With GFN1-xTB (tight binding), we obtain for ordered Al0.25Ga0.75P0.5As0.5 in R3m a highest zone-centre vibration of the computed cell of 400.8 cm⁻¹.
In experiments on SiO2 (phase not stated), the electron affinity is 0.9 eV. Calculations on the (001) surface plane of alpha-cristobalite silicon(IV) oxide (d_slab = 8.9 Å) with DFT-PBEsol yield an electron affinity of 3.7 eV.
With DFT-r2SCAN, we obtain for Li3PS4 (lithium tetrathiophosphate) in I-42m a lattice constant a of 5.566 Å and a lattice constant c of 10.09 Å.
With MACE-MPA-0 (machine-learned potential), we obtain for the (100) surface plane of IrNbSi in Pnma (d_slab = 6.4 Å) a surface energy of 2.9 J/m².
In the lab, In0.5Al0.5P (alloy, F-43m) shows a smallest direct gap of 2.69 eV (film, 5 K). With PBE0, we obtain for ordered In0.5Al0.5P in Cm a calculated band gap of 3.0 eV.
With DFT (LDA), we obtain for a neutral Sb antisite on the Ga site (next to 4 As) in ordered Ga0.75Al0.25As0.75Sb0.25 in Pm (supercell of 32 atoms) a calculated gap between filled and empty levels of 0.000 eV.
Calculations on S substituting for Br in AuBr in Fddd (under +2% of biaxial strain in the (110) plane, 1 in 16) with DFT-PBE yield a net spin moment of the cell of 1 μB and a largest spin moment on one atom of 0.354 μB.
With DFT-PBE, we obtain for Al at the Si position (site 1 of 3) in ordered Si0.75Ge0.25O2 in P1 (1/6 substitution) a substitution energy of 2.3 eV.
Calculations on rock-salt YBi in Fm-3m with DFT-PBE yield a density of states within about 0.4 eV of the Fermi level of 0.163 states/eV per atom.
With r2SCAN+D3(BJ)-ATM, we obtain for a neutral F interstitial in HInO2 in Pmn21 (supercell of 32 atoms) a net spin moment of the cell of 1 μB and a largest spin moment on one atom of 0.309 μB.
In experiments on CdSnP2 (I-42d), the band gap is 1.17 eV (chalcopyrite). With DFT-HSE06, we obtain for chalcopyrite cadmium tin diphosphide in I-42d a calculated band gap of 1.0 eV.
Calculations on a two-dimensional (2D) nanosheet of ordered Bi2S1.5Te1.5 in Cm (2 monolayers) with HSEsol (remark: doubtful) yield an ionization potential of 5.1 eV.
With DFT-r2SCAN, we obtain for a neutral N vacancy (site 1 of 5) in ScIn3AlN5 in R3m (30-atom cell, from the pure elements) a defect formation energy of 4.7 eV.
Calculations on a neutral Ge antisite on the Si site (4-fold site) in ordered Ge1.5Si1.5N4 in R-3m (supercell of 28 atoms) with PBEsol+D3 yield a calculated widest gap near the Fermi level of 1.859 eV and a calculated gap between filled and empty levels of 1.859 eV.
Calculations on Ga at the Mg position in MgO3Pb in R3c (1/8 substitution) with DFT-PBE yield a calculated widest gap near the Fermi level of 0.911 eV and a calculated gap between filled and empty levels of 0.000 eV.
With HSE06@PBE, we obtain for a (10-10) film of ZnTe (about 7 Å thick) an electron affinity of 3.0 eV.